* Hf3Zr2BSb3 [P63/mcm]: r²SCAN+rVV10 cell volume per atom 19.5 Å³/atom
* Cu2P2O7 [C2/m, No. 12]: r2SCAN cell volume per atom 14.9 Å³/atom [experiment: Cu2P2O7 (C2/c): volume 10.97 Å³/atom (diffraction)]
* Hg2GeSe4 [I-4, No. 82]: r2SCAN cell volume per atom 27.2 Å³/atom [experiment: volume 25.93 Å³/atom (diffraction)]
* AlB2AsO6 [C2, No. 5]: r2SCAN cell volume per atom 12.7 Å³/atom